Computed values

1. orthorhombic UWB$_4$ (Cmmm): r2SCAN meta-GGA (remark: doubtful) largest atomic spin magnetic moment 1.744 Bohr magnetons
2. DyOCl (P4/nmm): HSE06 hybrid DFT largest atomic spin magnetic moment 4.926 Bohr magnetons [experimental value: ordered moment 10.1 μB (tetragonal PbFCl-type, for Dy, 3.5 K, powder neutron diffraction)]
3. AuCoF6 (P-1), sheet, 1 layer: rMS-RPBEl largest atomic spin magnetic moment 3.078 Bohr magnetons
4. orthorhombic Tl$_3$FeCl$_5$ (Fmmm): DFT (PBEsol) largest atomic spin magnetic moment 3.294 Bohr magnetons
5. rhombohedral Sc$_7$NiCl$_{12}$ (R$\bar{3}$): DFT (PBEsol) (remark: doubtful: the moment doesn't fit the electron count, so bands are partly filled on this k-mesh) largest atomic spin magnetic moment 0.359 Bohr magnetons
6. triclinic copper(II) tungstate (P$\bar{1}$): r2SCAN meta-GGA (remark: not the ground state) largest atomic spin magnetic moment 0.705 Bohr magnetons [experimental value: ordered moment 0.67 μB (for Cu)]
7. orthorhombic ZnP$_2$O$_4$H$_4$ (Pmma), neutral P$_{\mathrm{i}}$, calculated in a cell of 44 atoms: r2SCAN+D3(BJ) (remark: doubtful) largest atomic spin magnetic moment 0.129 Bohr magnetons
8. monoclinic Hf$_2$VS$_4$Te$_2$ (C2/m), ultrathin sheet, 2-layer-thick film: HISS largest atomic spin magnetic moment 1.835 Bohr magnetons
9. cubic K$_3$ReH$_6$ (Fm$\bar{3}$m): r2SCAN meta-GGA largest atomic spin magnetic moment 1.924 Bohr magnetons
10. K2MnH6 (110) surface (Fm-3m), thickness t = 11.4 Å: DFT (PBEsol) largest atomic spin magnetic moment 2.479 Bohr magnetons
11. tetragonal Zr$_3$Fe (1 1 0) (P4/mmm), film thickness 6.8 Å: r2SCAN meta-GGA (remark: doubtful) largest atomic spin magnetic moment 1.918 Bohr magnetons
12. trigonal Pu$_2$O$_2$S (plutonium(III) oxysulfide) (P$\bar{3}$m1): PBEsol+SOC (remark: doubtful: the moment doesn't fit the electron count, so bands are partly filled on this k-mesh) largest atomic spin magnetic moment 4.550 Bohr magnetons, maximum absolute local orbital moment 2.122 Bohr magnetons
13. monoclinic LuSeO$_3$F (P2$_1$/m), Br$_{\mathrm{O}}$ (3-fold site), substituted fraction x = 1/12: r2SCAN meta-GGA (remark: doubtful: differences from other cells or methods may come from unequal k-meshes, smearings or other settings) largest atomic spin magnetic moment 0.203 Bohr magnetons
14. trigonal Nd$_2$CN$_2$O$_2$ (P$\bar{3}$m1): TASK largest atomic spin magnetic moment 2.883 Bohr magnetons
15. cubic Cr$_4$AgZnSe$_8$ (F$\bar{4}$3m): HISS largest atomic spin magnetic moment 3.189 Bohr magnetons
16. monoclinic ZnN$_6$ (C2), Mo$_{\mathrm{Zn}}$, 12.5% Mo doping: DD-r2SCANH (remark: doubtful: differences from other cells or methods may come from unequal k-meshes, smearings or other settings) largest atomic spin magnetic moment 1.418 Bohr magnetons